Calculated properties

CsNa2CuS2 (I4mm, no. 107), neutral sulfur vacancy defect (site 2 of 2), 30 atoms per supercell | DD-RSH-CAM | calculated largest energy gap near the Fermi level 3.029 eV | calculated occupied-unoccupied gap 3.029 eV
Y3Sc4AlN8 (P2, no. 3), neutral yttrium vacancy defect (site 2 of 3), 32 atoms per supercell | DFT-HSE06 (remark: doubtful: the moment doesn't fit the electron count, so bands are partly filled on this k-mesh) | calculated largest energy gap near the Fermi level 0.389 eV | calculated occupied-unoccupied gap 0.000 eV | total magnetization of the cell 1.75 μB | max. atomic spin moment m_s 0.286 μB
Cu3VS3Se (R3m, no. 160), substitutional antimony impurity at the sulfur site, sublattice concentration 1/12 | DFT-HSE06 | calculated largest energy gap near the Fermi level 1.387 eV | calculated occupied-unoccupied gap 0.000 eV
Rb2CaMgSb2 (P-4m2, no. 115), neutral rubidium vacancy defect, 24 atoms per supercell | PBEsol+D3(BJ) (remark: doubtful: the moment doesn't fit the electron count, so bands are partly filled on this k-mesh) | calculated largest energy gap near the Fermi level 1.113 eV | calculated occupied-unoccupied gap 0.000 eV
MgGa2SnN4 (I-42m, no. 121), substitutional vanadium impurity at the tin site, sublattice concentration 1/4 | DFT-HSE06 (remark: doubtful) | calculated largest energy gap near the Fermi level 1.613 eV | total magnetization of the cell 1 μB
RbScCr2O8 (C2/m), S substituting for O (site 1 of 3), 1 in 24 | DFT-r2SCAN | calculated largest energy gap near the Fermi level 1.970 eV | calculated occupied-unoccupied gap 1.970 eV
ScCu2InO4 (R-3m, no. 166) | DFT-PBEsol | calculated largest energy gap near the Fermi level 0.746 eV | calculated occupied-unoccupied gap 0.746 eV
chalcopyrite ZnSnAs2 (I-42d, no. 122), substitutional cadmium impurity at the zinc site, sublattice concentration 1/8 | DFT-r2SCAN | calculated largest energy gap near the Fermi level 0.255 eV | calculated occupied-unoccupied gap 0.255 eV; vs experimental value: undoped ZnSnAs2 (I-42d): band gap = 0.7 eV (polycrystal, thermal gap from Arrhenius slope of high-temperature conductivity)
Y6IrO12 (R-3), neutral O interstitial, 38-atom cell | DD-PBE0 | calculated largest energy gap near the Fermi level 2.697 eV | calculated occupied-unoccupied gap 1.974 eV | total magnetization of the cell 6 μB | max. atomic spin moment m_s 1.435 μB
Ba4Ta2O9 (P63/m, no. 176), substitutional silver impurity at the tantalum site, sublattice concentration 1/4 | BEEF-vdW | calculated largest energy gap near the Fermi level 3.042 eV | calculated occupied-unoccupied gap 1.149 eV
HfVO4 (C2/m, no. 12), substitutional nitrogen impurity at the oxygen site (site 1 of 4), sublattice concentration 1/24 | DFT-HSE06 (remark: doubtful) | calculated largest energy gap near the Fermi level 3.017 eV
InGa2TeSe2 (P3m1, no. 156), neutral gallium vacancy defect (next to 1 In and 3 Te), 48 atoms per supercell | HSE06+D3(BJ) | calculated largest energy gap near the Fermi level 0.895 eV | calculated occupied-unoccupied gap 0.000 eV
In4AlP3As2 (Cm, no. 8) | DFT-HSE06 | calculated largest energy gap near the Fermi level 1.349 eV | calculated occupied-unoccupied gap 1.349 eV
Cs2KIrBr6 (Fm-3m, no. 225), substitutional arsenic impurity at the iridium site, sublattice concentration 1/4 | SCAN0 | calculated largest energy gap near the Fermi level 4.117 eV | calculated occupied-unoccupied gap 4.117 eV
anorpiment (As2S3) (P-1, no. 2) | r²SCAN+D3(BJ)-ATM | calculated largest energy gap near the Fermi level 2.047 eV | calculated occupied-unoccupied gap 2.047 eV; vs experimental value: As2S3 (amorphous): optical gap = 2.32 eV (Tauc plot)
InGaTe2, substitutional nickel impurity at the indium site in a sheet, sublattice concentration 1/9 | DFT-HSE06 (remark: doubtful) | calculated largest energy gap near the Fermi level 0.462 eV | calculated occupied-unoccupied gap 0.462 eV | total magnetization of the cell 3 μB
wolframite-type NiMoO4 (P2/c), C substituting for O (next to 2 Mo and 1 Ni), 1 in 32 | r²SCANh (remark: not the ground state) | calculated largest energy gap near the Fermi level 1.534 eV | calculated occupied-unoccupied gap 1.534 eV | total magnetization of the cell 16 μB | max. atomic spin moment m_s 1.716 μB; vs experimental value: undoped NiMoO4 (P2/c): band gap = 1.7 eV (polycrystal, 295 K, optical reflectance edge)
antifluorite Mg2Ge (Fm-3m, no. 225), substitutional cobalt impurity at the magnesium site, sublattice concentration 1/32 | DD-r²SCANH | calculated largest energy gap near the Fermi level 0.614 eV | calculated occupied-unoccupied gap 0.614 eV | total magnetization of the cell 3 μB | max. atomic spin moment m_s 2.195 μB; vs experimental value: undoped Mg2Ge (antifluorite, Fm-3m): band gap = 0.54 eV (298 K)
Rb4SSe (P4/mmm, no. 123), substitutional chlorine impurity at the sulfur site, Cl doping level: 12.5% | DFT-HSE06 | calculated largest energy gap near the Fermi level 2.453 eV | max. atomic spin moment m_s 0.003 μB
RbAlC2O6 (R-3, no. 148), substitutional cadmium impurity at the aluminum site, sublattice concentration 1/4 | HLE17 | calculated largest energy gap near the Fermi level 5.146 eV | calculated occupied-unoccupied gap 0.000 eV
Ba4BiI5 (Immm, no. 71), neutral barium vacancy defect (6-fold site), 30 atoms per supercell | r²SCAN+D4 | calculated largest energy gap near the Fermi level 1.040 eV | calculated occupied-unoccupied gap 0.384 eV
Ag2AlGaTe4 (I-4) | DFT-PBEsol | calculated largest energy gap near the Fermi level 0.649 eV | calculated occupied-unoccupied gap 0.649 eV
Cd3AsI3 (Pm, no. 6), substitutional tin impurity at the arsenic site, sublattice concentration 1/4 | DFT-HSE06 (remark: doubtful: a hybrid seldom loses a moment, so this one has probably kept a false state from its start) | calculated largest energy gap near the Fermi level 0.832 eV | calculated occupied-unoccupied gap 0.000 eV | total magnetization of the cell 0.000 μB | max. atomic spin moment m_s 0.000 μB
Mg3V2O8 (Cmce, no. 64), substitutional sodium impurity at the magnesium site (site 2 of 2), sublattice concentration 1/6 | DFT-HSE06 | calculated largest energy gap near the Fermi level 4.052 eV | calculated occupied-unoccupied gap 0.167 eV | total magnetization of the cell 1 μB | max. atomic spin moment m_s 0.301 μB; vs experimental value: undoped Mg3V2O8 (Cmce): optical gap = 3.85 eV (fundamental absorption boundary, optical absorption)